Computed values

formula	space group	method	cell volume per atom [Å³/atom]	expt.
Ge₆S₂Se₇Sn₄Te	Pm	DFT-PBEsol	24	-
LaYbSeS2	Cmc21	DFT-r2SCAN	25	-
Ni₂SnY₂	P4/mbm	DFT-r2SCAN	20	-
Ge₂NiPd	Pmn2₁	MACE-MPA-0 (machine-learned potential)	15	-
AuTa₃	P4/mmm	DFT-PBEsol	17	AuTa3 (Pm-3n): volume = 17.78 Å³/atom (diffraction)
Al₆GeRh₆Si₂	R3̄	HISS	15	-
AlCu₄Ni₂	R3m	EAM (force field)	12	-
As₄Cd₆K₃P₂Rb₃	C2/m	DFT-HSE06	31	-
YScO3	R-3	DFT-PBEsol	13	-
MoO₄Sr	P2₁/c	DFT-PBEsol	15	MoO4Sr (I41/a): volume = 14.64 Å³/atom (298 K, diffraction)
Al₄Rh₅Zr	P4/mmm	DFT-PBEsol	14	-
Ag₂Al₆CoNi₃	I4mm	DFT-r2SCAN	13	-
CoFeMn₂NiPd	I4mm	DFT-r2SCAN	13	-
Mg2CdHgSe4	Cm	PET-OMat-S (machine-learned potential)	29	-
Cr3Si-type Nb₃Pt	-	DFT-r2SCAN	17	volume = 17.16 Å³/atom (diffraction)
Cl₅Fr₂MoO	I4mm	DFT-HSE06	33	-